When a two-dimensional structure of PbS is calculated with SCAN, the theoretical bandgap is 1.54 eV. When the (1 0 0) surface of tetragonal Al3Sn [#139] (6.4 Å slab) is calculated with PBE (remark: doubtful: it includes the strain energy of another functional's geometry), the surface formation energy is 0.52 J m⁻². When the (0 1 0) surface of monoclinic Mg5S3Se2 [#8] (6.1 Å slab) is calculated with r2SCAN, the EA is 2.80 eV. When the (10-10) surface of wurtzite GaN [#186] (11.2 Å slab) is calculated with PBE, the EA is 4.20 eV. Measurements on it find an electron affinity of 4.06 eV ((10-10) face, scanning tunnelling spectroscopy in vacuum). We ran RPBE on the (111) surface of Co3Mn [Pm-3m] (7.9 Å film) (remark: doubtful) and found that its DOS within ~0.2 eV of EF is 1.836 states/eV per atom. When the (1 0 0) surface of monoclinic MgSiO3 [#12] (15.6 Å slab) is calculated with PBE+D3(BJ), the valence band maximum below the vacuum level is 6.53 eV. We ran PBEsol on the (1 0 0) surface of tetragonal YRu2Si2 [#139] (4.1 Å slab) and found that its work function Φ is 4.44 eV. When Sn at the Al position in orthorhombic AlNbO4 [#60] (1 of 8 replaced) is calculated with HSE06+D3(BJ), the theoretical widest band gap in the vicinity of the Fermi level is 3.322 eV, the theoretical energy of the lowest unoccupied state relative to the highest occupied state is 0.813 eV, the net spin magnetization integrated over the cell is 1 Bohr magnetons and the maximum site-projected spin moment is 0.431 Bohr magnetons. When monoclinic Ga5As4Sb [#8] is calculated with PBEsol, the bulk modulus K is 65 GPa. We ran PBE+D3(BJ) on a neutral S antisite on the Se site (site 1 of 4) in monoclinic NbW3S4Se4 [#6] (24-atom host supercell) (remark: doubtful) and found that its DOS within ~0.4 eV of EF is 0.252 states/eV per atom. When the (11-20) surface of rhombohedral ZnSiN2 [#160] (9.2 Å slab) is calculated with HSE06@PBE, the theoretical bandgap is 2.57 eV. We ran PBEsol on Sn at the Zr position in rhombohedral Zr3N2 [#167] (Sn doping level: 16.7%) and found that its DOS within ~0.4 eV of EF is 0.392 states/eV per atom. We ran HSE06 on the (0 0 1) surface of rock-salt CsI (3.8 Å slab) and found that its theoretical bandgap is 4.73 eV. As measured, bulk CsI (CsCl type, Pm-3m) has a band gap of 6.1 eV (mostly low-temperature values). We ran PBE+D3(BJ) on the (0 1 0) surface of lautite (CuAsS) (5.6 Å slab) (remark: doubtful: it includes the strain energy of another functional's geometry) and found that its surface formation energy is 0.75 J m⁻². We ran r2SCAN on RuIrPtNiAl4 [Pmmm] and found that its mean atomic volume is 13.1 Å³ per atom. We ran PBE on tetragonal NiAgIn4 [#97] (remark: without LO-TO splitting) and found that its highest optical phonon frequency at Γ is 181 cm^-1. We ran SevenNet-0 (machine-learned potential) on rhombohedral SiGe5N8 [#166] and found that its bulk modulus K is 231 GPa. When rhombohedral Al4Hf3C6 [#166] is calculated with PBEsol, the unit-cell edge length a is 3.301 Å and the c lattice constant is 48.65 Å. We ran r²SCAN+D3(BJ) on Pb at the Al position (site 3 of 5) in rhombohedral Al5P2As3 [#160] (1 of 15 replaced) (remark: doubtful: it includes the strain energy of another functional's geometry) and found that its substitution energy is 2.50 eV. When hexagonal TaHfCo3Ga [#187] is calculated with AM05, the mean atomic volume is 13.1 Å³ per atom. We ran HSEsol on a neutral missing Mg atom in trigonal MgCdS2 [#156] (36-atom host supercell) and found that its theoretical widest band gap in the vicinity of the Fermi level is 2.414 eV, its net spin magnetization integrated over the cell is 2 Bohr magnetons and its maximum site-projected spin moment is 0.264 Bohr magnetons. We ran PBEsol on wurtzite GaAs [P63mc] and found that its mean atomic volume is 23.2 Å³ per atom. Measurements on GaAs (F-43m) find a volume of 22.59 Å³/atom (diffraction). When the (110) surface of B2 CoAl [Pm-3m] (8.0 Å film) is calculated with PBEsol, the average nearest-neighbor distance is 2.419 Å, the vertical distance between the film's topmost and bottommost nuclei is 6.207 Å and the min. internuclear distance is 2.388 Å. We ran HSE06@PBE on the (0 1 0) surface of orthorhombic MgSiSb2 [#33] (4.5 Å slab) and found that its theoretical Eg (direct) is 1.414 eV. When Si substituting for Ga (site 2 of 2) in Ga3AlAs4 [P-4m2] (under +1% of biaxial strain in the (001) plane, 1 in 12) is calculated with SevenNet-0 (machine-learned potential), the substitution energy is 0.66 eV. When triclinic Ge2BiSb3Te8 [#1] is calculated with PBE, the unit-cell edge length a is 4.350 Å, the b is 7.495 Å and the c lattice constant is 13.68 Å. We ran LDA on a two-dimensional structure of rhombohedral C [#166] (thickness 1 layer) and found that its energy of cleavage is 0.11 J m⁻². When a neutral Ti interstitial in ZrTiH2 [Pmmm] (32-atom cell) is calculated with PBE, the DOS within ~0.4 eV of EF is 0.644 states/eV per atom. When the (0 1 0) surface of orthorhombic HfZrTiN3 [#44] (8.9 Å slab) is calculated with PBEsol, the average nearest-neighbor distance is 2.127 Å, the vertical distance between the film's topmost and bottommost nuclei is 6.775 Å and the min. internuclear distance is 2.039 Å. When the (11-20) surface of In2AlSb3 [P3m1] (4.5 Å film) is calculated with PET-OMat-S (machine-learned potential), the surface formation energy is 0.33 J m⁻². When a neutral In interstitial in In3GaAs2Sb2 [Pm] (32-atom cell) is calculated with LDA, the DOS within ~0.4 eV of EF is 0.400 states/eV per atom. When Ca2AsCl [P3m1] is calculated with HSE06@PBE, the theoretical bandgap is 2.35 eV.